First-principles data

1. alpha-cristobalite silicon(IV) oxide (P4₁2₁2, tetragonal): PET-OMat-S+D3(BJ) (machine-learned potential) atomic volume 13.9 Å3/atom; vs measured: volume = 14.40 Å³/atom (338 K, diffraction)